compound	space group	system	functional	remark	result	experiment
V3Mo4 intermetallic	I4/mmm	-	DFT (r2SCAN)	-	DOS within ~0.2 eV of E_F 0.594 states/eV per atom	-
aluminum selenide	Pna21	P = 3 GPa	DFT (r2SCAN)	-	harmonic average of the effective mass of holes over crystal directions 0.400 m0	-
Pt	R-3m	-2% biaxial strain in the (0001) plane	PET-MAD-S 1.6 (machine-learned potential)	-	E_strained − E_unstrained 12.49 meV atom⁻¹; average in-plane stress (σ_xx + σ_yy)/2 (tensile > 0) -7.192 GPa	-
aluminum nickel oxide AlNiO3	R3c	-	PBEsol+SOC	-	DOS within ~0.2 eV of E_F 0.247 states/eV per atom; largest atomic spin magnetic moment 0.731 Bohr magnetons; maximum on-site orbital magnetic moment (absolute value) 0.039 Bohr magnetons	-
Ti2V2C3	C2/m	-0.75% biaxial strain in the (001) plane	DFT (r2SCAN)	-	first-shell C bond distance (max.) 2.167 Å; strain perpendicular to the (001) plane 0.400 %	-
cubic trivanadium silicide	-	+1.5% [111] uniaxial strain	GW (G₀W₀@PBE)	-	computed band gap E_g 0.00 eV	unstrained V3Si (Pm-3n): band gap 0 eV (a metal, no gap)
LiMnC2O6	R-3	-	WC	-	DOS within ~0.2 eV of E_F 0.533 states/eV per atom; near-E_F spin polarization 100 %; largest atomic spin magnetic moment 3.616 Bohr magnetons	-
manganese orthotellurate	R-3	-	r²SCAN+rVV10	-	mean atomic volume 12.0 A^3/atom	volume 12.11 Å³/atom (293 K, diffraction)
AgPS	Pnma	-	TM	doubtful: the gap is so narrow that the bands may be crossed or inverted	computed direct band gap 0.459 eV	-
C6H11AuCl2S3	P212121	-1% [001] uniaxial strain	r²SCAN+D3(BJ)-ATM	-	mean atomic volume 12.1 A^3/atom	unstrained C6H11AuCl2S3 (P212121): volume 12.50 Å³/atom (173 K, diffraction)
Nb6C5P	P-31m	-	DFT (r2SCAN)	-	DOS within ~0.4 eV of E_F 0.453 states/eV per atom	-
vanadium titanium rhenium sulfide V2TiReS8	Pmm2	Pmm2 chemical order, 57% hetero-pairs	r²SCAN+D3(BJ)	-	magnetic moment 0.10 μB per atom	-
GaCoF6	R-3	+0.75% uniaxial strain along [0001]	DFT (r2SCAN)	-	near-E_F spin polarization -100 %; largest atomic spin magnetic moment 3.247 Bohr magnetons; E_strained − E_unstrained 0.220 meV atom⁻¹; uniaxial stress (tension positive) 0.727 GPa	-
Pt3CuZn4 intermetallic	Cmcm	-	PET-OMat-S (machine-learned potential)	-	bulk elastic modulus 156 GPa	-
A15 Zr3Au	-	-3% isotropic strain within the (110) plane	EAM (force field)	-	E_strained − E_unstrained 11.07 meV atom⁻¹; average in-plane stress (σ_xx + σ_yy)/2 (tensile > 0) -2.726 GPa	-
gurimite (barium orthovanadate)	-	-2% isotropic strain within the (0001) plane	hybrid DFT (HSE06)	-	strain perpendicular to the (0001) plane 1.410 %	-